{"compound": "Zn2AsI", "space_group": "I-42d", "method": "r2SCAN+rVV10", "enthalpy of formation [eV/atom]": -0.38}
{"compound": "Rb12Ag3O5", "space_group": "P321", "method": "r2SCAN+rVV10", "enthalpy of formation [eV/atom]": -0.78}
{"compound": "Nb2V2C3", "space_group": "C2/m", "method": "DFT-r2SCAN", "enthalpy of formation [eV/atom]": -0.66}
{"compound": "δ′-Ti2N", "method": "DFT-r2SCAN", "enthalpy of formation [eV/atom]": -1.44, "lab value": "Ti2N (P42/mnm): formation enthalpy -397.4 kJ/mol (handbook value quoted as experimental)"}